1. polar orthorhombic ZrO2, +1% biaxial strain parallel to (100): DFT (PBEsol) cell volume per atom 11.4 Å3/atom [measured: unstrained ZrO2 (Pca21): volume = 11.28 Å³/atom (diffraction)]
2. matlockite-type SrFCl [P4/nmm]: PET-OMat-S (machine-learned potential) cell volume per atom 20.5 Å3/atom [measured: volume = 19.74 Å³/atom (diffraction)]
3. TiTaAl4 [Imma], +1.6% biaxial strain in the (100) plane: SevenNet-0 (machine-learned potential) cell volume per atom 16.3 Å3/atom
4. Li4GeCS6 [Cm]: RPBE cell volume per atom 21.8 Å3/atom
5. CsTiSSe [Pmm2, No. 25]: DFT (LDA) cell volume per atom 31.2 Å3/atom
6. TeMoO6 [P4/mbm, No. 127], 15 GPa: DFT (PBEsol) cell volume per atom 11.7 Å3/atom
7. Ga2AlPAs2 [I-4m2], -2.4% biaxial strain in the (100) plane: GFN1-xTB (tight binding) cell volume per atom 22.0 Å3/atom
8. pyrite-type NiS2 [Pa-3, No. 205]: DFT (r2SCAN) cell volume per atom 14.6 Å3/atom [measured: volume = 15.32 Å³/atom (295 K, diffraction)]
9. Ta4CN3 [Pm-3m, No. 221]: SevenNet-l3i5 (machine-learned potential) cell volume per atom 10.9 Å3/atom
10. forsterite (Mg2SiO4) [Pnma, No. 62], under uniaxial strain of -0.8% in the [100] direction: rigid-ion Morse (force field) cell volume per atom 10.5 Å3/atom [measured: unstrained Mg2SiO4 (Pnma): volume = 10.33 Å³/atom (298 K, diffraction)]
11. Al2PAs [R-3m, No. 166], +2% biaxial strain parallel to (0001): GFN1-xTB (tight binding) cell volume per atom 17.1 Å3/atom
12. GeSn5 [I-4m2, No. 119], 1 GPa: DFT (PBEsol) cell volume per atom 32.1 Å3/atom
13. Mg5Au [R32, No. 155]: PET-OMAD-S (machine-learned potential) cell volume per atom 19.7 Å3/atom
14. Au4PbSnP4 [Amm2, No. 38]: DFT (PBE) cell volume per atom 21.4 Å3/atom
15. CsRbNaScF6 [F-43m]: rev-vdW-DF2 cell volume per atom 16.9 Å3/atom
16. CdGeAs2 [Pmn2_1, No. 31]: DFT (PBE) cell volume per atom 26.7 Å3/atom
17. PbSiN2 [P3m1], -1% biaxial strain in the (0001) plane: r2SCAN+rVV10 cell volume per atom 14.9 Å3/atom
18. FeMnCoNi [Pmmm, No. 47]: DFT (PBE) cell volume per atom 11.9 Å3/atom
19. Zr4CN3 [Cmmm, No. 65]: SevenNet-0 (machine-learned potential) cell volume per atom 12.5 Å3/atom
20. AgCu3Se2 [R-3m, No. 166]: DFT (PBE) cell volume per atom 17.5 Å3/atom
21. orthorhombic WP, under uniaxial strain of +0.5% in the [100] direction: PET-MAD-S 1.6 (machine-learned potential) cell volume per atom 14.6 Å3/atom [measured: unstrained WP (Pnma): volume = 14.39 Å³/atom (diffraction)]
22. MgScGaO4 [R3m, No. 160], +1.6% biaxial strain parallel to (0001): DFT (PBEsol) cell volume per atom 11.4 Å3/atom
23. Ga2AlSb3 [C2/m, No. 12], +2% biaxial strain parallel to (001): DFT (r2SCAN) cell volume per atom 23.8 Å3/atom
24. InGa4AlN6 [Cm, No. 8], +2% biaxial strain parallel to (010): PET-OMat-S (machine-learned potential) cell volume per atom 12.6 Å3/atom